First-principles data

Crystal, Symmetry, Theory, Remark, Result, experimental value
CaTm2Ge4O12, P4/nbm, HSE06, 4f levels left out, theoretical minimum direct band gap 5.25 eV; theoretical band-gap energy (incl. SOC) 5.20 eV, -
Hf₃O₈Ti, "P-1, no. 2", HSE06, -, theoretical minimum direct band gap 4.66 eV, -
GaGeNaSe₄, "I-4, no. 82", HSE06, -, theoretical minimum direct band gap 3.15 eV, -
MgMn₃O₄, "Pm-3m, no. 221", r2SCAN+U, -, theoretical minimum direct band gap 2.42 eV, -
Ge₂O₇Y₂, "P2₁/m, no. 11", HSE06, -, theoretical minimum direct band gap 5.72 eV, -
Al₇MnO₄₈W₁₂, "P1, no. 1", HSE06, -, theoretical minimum direct band gap 3.20 eV, -
NZP-type CsHf₂O₁₂P₃, -, HSE06, -, theoretical minimum direct band gap 7.12 eV, -
KUVO6, P21/c, HSE06, -, theoretical minimum direct band gap 3.88 eV, -
BaCaPrBiO6, P-1, HSE06, 4f levels left out, theoretical minimum direct band gap 3.82 eV, -
BeO₄Zn₃, "I-42m, no. 121", HSE06, -, theoretical minimum direct band gap 3.41 eV, -
α-NaO₃V, -, HSE06, -, theoretical minimum direct band gap 5.06 eV; density ρ 2.83 g/cm³; decomposition energy ΔEd (compound minus competing phases) -77 meV per atom, "band gap 3.1 eV (powder, 295 K, diffuse reflectance), density 2.91 g/cm³ (α, monoclinic, single crystal, calculated from measured cell, X-ray density)"
Al₄B₆O₁₅, "R3, no. 146", HSE06, -, theoretical minimum direct band gap 7.94 eV, -